Simulation summary

AuPSe [No. 148]
functional: DFT (r2SCAN)
atomic volume: 31.4 A^3/atom

Li6MnSb3 [I-4m2]
functional: DFT (PBE)
atomic volume: 20.3 A^3/atom

La2GeBr2 [No. 166]
functional: r²SCAN+D4
atomic volume: 34.0 A^3/atom

MnPdGe [No. 129]
functional: DFT (r2SCAN)
atomic volume: 15.7 A^3/atom
lab value: MnPdGe (P-62m): volume = 15.17 Å³/atom (diffraction)

Rb2Au2ZnAs2 [No. 12]
functional: DFT (r2SCAN)
atomic volume: 34.4 A^3/atom

Rb3NiO3 [C2/m]
functional: DFT (r2SCAN)
atomic volume: 19.6 A^3/atom

A15 V3Pt [Pm-3n]
functional: DFT (PBE)
atomic volume: 13.9 A^3/atom
lab value: volume = 13.95 Å³/atom (diffraction)

Ho3ScS6 [No. 148]
functional: r²SCAN+rVV10
atomic volume: 24.4 A^3/atom

RbLaS2 [No. 166]
functional: DFT (PBE)
atomic volume: 31.1 A^3/atom
lab value: volume = 30.54 Å³/atom (293 K, diffraction)

ThSe2S [Pnma]
functional: DFT (r2SCAN)
atomic volume: 28.6 A^3/atom

Cs12Ag2S5 [No. 2]
functional: DFT (PBE)
atomic volume: 53.4 A^3/atom

strontium monoaluminate [No. 148]
functional: DFT (r2SCAN)
atomic volume: 14.4 A^3/atom
lab value: SrAl2O4 (P21): volume = 13.71 Å³/atom (diffraction)

BaCu5Ge3 [Cmcm]
functional: DFT (r2SCAN)
atomic volume: 17.0 A^3/atom

Li2NiFe3F12 [P2]
functional: r²SCAN+U
atomic volume: 11.0 A^3/atom

NdCu2O4 [No. 15]
functional: DFT (PBE)
atomic volume: 11.9 A^3/atom

TlIO4 [I41/a]
functional: DFT (r2SCAN)
atomic volume: 18.4 A^3/atom